Simulation summary

[SevenNet-l3i5 (machine-learned potential)] Hg3W [I4/mmm]: volume = 21 Å³ per atom
[PBE] Pb3Si4Ge7 [Cm]: energy of formation = 0.2 eV per atom
[SevenNet-0+D3(BJ) (machine-learned potential)] HfSi6C7 [R3m]: volume = 11 Å³ per atom
[MACE-MPA-0 (machine-learned potential)] BaFe2HfO6 [P4/mmm] (remark: without LO-TO splitting): top optical phonon = 640 cm⁻¹
[HSE06@PBE] HfSe8Zr3 [I-42m]: computed smallest direct gap = 1.488 eV
[LDA] O4SiSn [Cmmm]: computed band gap = 2.0 eV
[PBE] Al3Cu2Ir [Fmm2]: volume = 14 Å³ per atom
[BLYP] BaSrTi2O6 [Fm-3m]: computed band gap = 1.9 eV [measured: BaSrTi2O6 (alloy, Pm-3m): band gap = 3.46 eV (film, optical absorption edge)]